Computed values

ScBi2RuO6 (R3) by SCAN (remark: doubtful: it includes the strain energy of another functional's geometry) → formation energy -1.78 eV/atom
MgLu2Ga (Fm-3m) by vdW-DF-cx → calculated band gap 0.00 eV
SnGeSe4 (No. 14), uniaxial [010] strain of +0.8% by GGA-PBEsol (remark: doubtful) → density of states within about 0.4 eV of the Fermi level 0.230 states/eV per atom
2H-ScCuO2, at a pressure of 3 GPa by GGA-PBE → mean electron effective mass 1.07 m_e
In2AlAs3 (No. 119), uniaxial [110] strain of -2% by r²SCAN → calculated band gap 0.73 eV
SnSi5C6 (P3m1), -1.6% biaxial strain in the (0001) plane by TPSS → mean electron effective mass 0.50 m_e
Cu2ZnSnS4 (No. 82), -0.8% isotropic strain within the (001) plane by r²SCAN → lattice constant a 5.370 Å, lattice constant c 10.93 Å, density 4.632 g/cm³, mean distance to the nearest neighbour 2.317 Å, shortest distance from S to its first shell of neighbours 2.294 Å, longest distance from S to its first shell of neighbours 2.434 Å; vs experiment: unstrained Cu2ZnSnS4 (kesterite, I-4): a = 5.434, c = 10.856 Å (single crystal, single-crystal XRD), density = 4.56 g/cm³
WNb3C2N2 (Pm) by r²SCAN → formation energy -0.78 eV/atom
Cu6MgO4 (No. 186) by GGA-PBE → formation energy -0.41 eV/atom
Sc2GaN3 (No. 12) by PET-OMAD-S+D3(BJ) (machine-learned potential) → formation energy -1.55 eV/atom
Ni4In3Al3 (P2/m), -1.2% uniaxial strain along [100] by GGA-PBE → volume 16.0 Å³/atom
TaNbN2 (No. 44) by GGA-PBE → density 11.46 g/cm³, mean distance to the nearest neighbour 2.225 Å, lattice constant a 2.911 Å, lattice constant b 2.914 Å, lattice constant c 10.31 Å, mean distance from the N site to its 6 nearest neighbours 2.239 Å
W2MoS4Se2, sheet, +1.5% biaxial strain in its plane by GGA-PBEsol (remark: doubtful) → ionization energy 5.88 eV
Ge4S2TeSe (No. 6) by GW (G0W0@PBEsol) → calculated smallest direct gap 1.119 eV
layered LiCoO2 (R-3m) by PBE+U (remark: without LO-TO splitting) → highest zone-center phonon frequency 589 cm-1; vs experiment: highest zone-centre phonon = 595 cm⁻¹ (rhombohedral layered, Raman spectroscopy)
WMoO6 (P4/mmm), at 8 GPa by r²SCAN → volume 13.3 Å³/atom
ZrNBr (No. 59), +1.6% isotropic strain within the (001) plane by HSE06@PBE → calculated smallest direct gap 2.957 eV
ZrTiO4 (No. 115) by GGA-PBEsol → volume 10.4 Å³/atom
NiTiO2Br2, two-dimensional (2D) nanosheet by GGA-PBE → formation energy -1.61 eV/atom
Mn3AlC (No. 221) by GGA-PBE → net magnetic moment 0.78 μB/atom; vs experiment: net moment = 0.72 μB/atom (extrapolated to 0 K, from the saturation magnetisation, on an induction-melted alloy)
Pb2CrSe2Te (P3m1) by r²SCAN (remark: doubtful: it includes the strain energy of another functional's geometry) → formation energy -0.50 eV/atom
TaVO5 (No. 11) by GLLB-SC → mean electron effective mass 3.38 m_e
3C-SiC (No. 216), at a pressure of 7.5 GPa by PW91 (remark: without LO-TO splitting) → highest zone-center phonon frequency 804 cm-1; vs experiment: SiC (3C (zinc blende), F-43m) at ambient pressure: highest zone-centre phonon = 797.5 cm⁻¹ (292 K, FTIR reflectance)
LaAgO2 (No. 166), uniaxial [0001] strain of -1% by DFT-LDA → energy relative to the unstrained cell 0.915 meV/atom, uniaxial stress, positive in tension -1.546 GPa